TiPtAl2 (Fm-3m); PET-OMat-S (machine-learned potential); volume 15 A^3/atom
rocksalt magnesium oxide, +0.5% uniaxial strain parallel to [111]; r²SCAN (remark: without LO-TO splitting); highest-frequency Γ mode without LO–TO splitting 404 1/cm [measured: unstrained MgO (rocksalt, Fm-3m): highest zone-centre phonon 396.5 cm⁻¹ (single crystal, 295 K, infrared reflectance)]
scandium indium aluminum nitride (ScIn<sub>2</sub>AlN<sub>4</sub>) (Amm2); GGA-PBEsol; average electron effective mass 0.19 m_e
Y3Au2In (P4/mmm), -2% biaxial strain in the (100) plane; MS-B86bl; density of states within about 0.2 eV of the Fermi energy 0.583 states/eV per atom; strain energy 6.976 meV per atom; average in-plane stress (tensile positive) -2.086 GPa
Ta4Nb7Mo (I4/mmm); BEEF-vdW; density of states within about 0.4 eV of the Fermi energy 1.331 states/eV per atom; excess enthalpy over a mechanical mixture of P4/mmm TaMo<sub>2</sub> and P4/mmm TaNb<sub>2</sub> 0.130 meV per atom
strontium cadmium phosphide (Sr<sub>2</sub>CdP<sub>2</sub>) (Cmc2<sub>1</sub>); MS0; average electron effective mass 0.20 m_e
CaYAgSSe2 (Cmcm); r²SCAN; wavenumber of the lowest-lying optical phonon at the Brillouin zone centre (negative if imaginary) 46.45 1/cm
titanium indium gallium nitride (Ti<sub>6</sub>InGaN<sub>2</sub>) (Fm-3m); optB88-vdW (remark: doubtful: the cell and its end members may not have kept one structure); excess enthalpy over a mechanical mixture of Pm-3m Ti<sub>3</sub>InN and Pm-3m Ti<sub>3</sub>GaN 7.429 meV per atom
Hg<sub>4</sub>Zn<sub>2</sub>Se<sub>3</sub>S<sub>3</sub> (P1); GGA-PBEsol (remark: without LO-TO splitting); highest-frequency Γ mode without LO–TO splitting 307 1/cm
B<sub>4</sub>P<sub>3</sub>Sb (Amm2), +0.75% uniaxial strain parallel to [001]; PET-MAD-S 1.6 (machine-learned potential); volume 13 A^3/atom
Au<sub>2</sub>GeSe<sub>3</sub> (Cc); r²SCAN (remark: doubtful); average electron effective mass 1.11 m_e
W<sub>2</sub>CSi (Pmm2); r²SCAN; E<sub>f</sub> 0.1 eV/atom
Ru3As7P5 (P1); r2SCAN+D3(BJ)-ATM; volume 17 A^3/atom
lithium magnesium iodide (Li<sub>2</sub>MgI<sub>4</sub>) (C2/m); HSE06; density 3.846 g/cc; mean nearest-neighbour (NN) spacing 2.766 angstrom; a 14.54 angstrom; lattice constant b 4.349 angstrom; c 7.668 angstrom; lattice angle β of the conventional cell 103.7 deg
Cs5AuO2S (P4/mmm); DD-r2SCANH; calculated electronic band gap 3.5 eV
Ba<sub>2</sub>ZnSn intermetallic (Fm-3m); r²SCAN; E<sub>f</sub> -0.5 eV/atom
γ-germanium telluride, (001) biaxial strain, ε = +2%; r2SCAN+rVV10 (remark: without LO-TO splitting); highest-frequency Γ mode without LO–TO splitting 163 1/cm [measured: unstrained GeTe (rhombohedral, R3m): highest zone-centre phonon 123 cm⁻¹ (A1 mode, Raman)]
TaNbMo<sub>2</sub> intermetallic (C2/m); r²SCAN; intrinsic resistivity at 300 K 6 μΩ·cm
LaNbS4 (I41/a); PBEsol+DMFT; maximum PM-phase persistent d-shell moment 0.000 μ_B; maximum equal-time d-shell moment 1.641 μ_B
silver zinc indium oxide (AgZn<sub>2</sub>InO<sub>4</sub>) (I-42m); r²SCAN; density 6.296 g/cc; mean nearest-neighbour (NN) spacing 2.033 angstrom; a 4.758 angstrom; c 9.728 angstrom; average distance from the O site to its 4 nearest neighbors 2.085 angstrom
AuAg<sub>2</sub>Zn intermetallic (P4/mmm); GGA-PBEsol; elastic tensor component C<sub>13</sub> 117.0 GPa; elastic tensor component C<sub>33</sub> 159.6 GPa; elastic tensor component C<sub>44</sub> 46.75 GPa; direction-averaged ω<sub>p</sub> 8.214 eV; ab-plane unscreened plasma frequency 8.261 eV; free-carrier plasma energy in the c direction 8.118 eV
Ta<sub>3</sub>MoRu<sub>4</sub>Au<sub>4</sub> intermetallic (Imm2); vdW-DF-C09; density of states within about 0.4 eV of the Fermi energy 0.621 states/eV per atom
NiAs-type barium oxide (P6<sub>3</sub>/mmc), -3% biaxial strain in (11-20), no Poisson relaxation; HSE06; wavenumber of the lowest-lying optical phonon at the Brillouin zone centre (negative if imaginary) 89.18 1/cm
CuYTe<sub>2</sub>O<sub>8</sub> (P-1); r²SCAN (remark: doubtful: this method may have relaxed the cell to another structure than the given one; without LO-TO splitting); highest-frequency Γ mode without LO–TO splitting 775 1/cm